Simulation summary

Crystal	Symmetry	Functional	Volume [Å³/atom]	expt.
Mn$_{2}$P	I4/mcm	DFT (PBEsol)	10.6	Mn2P (P-62m): volume 12.26 Å³/atom (diffraction)